Crystal	Symmetry	Case	Method	Result	experiment
TaZn2	Fd-3m	-	DFT (PBEsol)	density of states at the Fermi level 0.363 states/eV per atom	-
Al2NiRu	P4/mmm	+2.4% [001] uniaxial strain	DFT (PBE)	density of states at the Fermi level 0.345 states/eV per atom; avg. Fermi velocity vF 5.406 10⁵ m/s; σ_uniaxial (tensile > 0) 5.286 GPa	-
CNTi2	P4/mmm	+3% (001) biaxial strain, out-of-plane dimension fixed	DFT (PBE)	density of states at the Fermi level 0.357 states/eV per atom; avg. Fermi velocity vF 5.554 10⁵ m/s; strain energy per atom 34.29 meV atom⁻¹; direction-averaged in-plane stress σip (positive for tension) 16.81 GPa	-
Bi7Br3	C2/m	1 GPa	DFT (PBEsol)	density of states at the Fermi level 0.494 states/eV per atom	-
NiAs-type PtSn	P63/mmc	+2% strain along the [11-20] axis, no transverse cell relaxation	WC	density of states at the Fermi level 0.400 states/eV per atom; avg. Fermi velocity vF 9.213 10⁵ m/s	-
C11b molybdenum disilicide	-	-	DFT (PBEsol)	density of states at the Fermi level 0.083 states/eV per atom; shear modulus (VRH average) 190.7 GPa; E_Hill 443.7 GPa; ΔE relative to P6222 -27.68 meV atom⁻¹	shear modulus 164.8 GPa (tetragonal, about 95% dense, 5.991 g/cc), Young's modulus 440 GPa (at room temperature)
ordered Sn0.25Si0.75	R3m	in the unit cell of GeSi3	DFT (LDA)	density of states at the Fermi level 0.074 states/eV per atom	-
ordered NiGe0.5Si0.5	Pmc21	-	DFT (PBE)	density of states at the Fermi level 0.281 states/eV per atom	-
6R-CaGe2	R-3m	-	DFT (r2SCAN)	density of states at the Fermi level 0.101 states/eV per atom	-
SnGe	I-4m2	+1% uniaxial strain along [110]	DFT (r2SCAN)	density of states at the Fermi level 0.411 states/eV per atom; avg. Fermi velocity vF 13.13 10⁵ m/s; strain energy per atom 0.810 meV atom⁻¹; σ_uniaxial (tensile > 0) 1.188 GPa	-
AlGaNSb	Pmm2	-	DFT (PBEsol)	density of states at the Fermi level 0.312 states/eV per atom; avg. Fermi velocity vF 7.708 10⁵ m/s	-
ordered Ta0.5Nb0.5Se4	P422	-	LAK	density of states at the Fermi level 0.238 states/eV per atom	-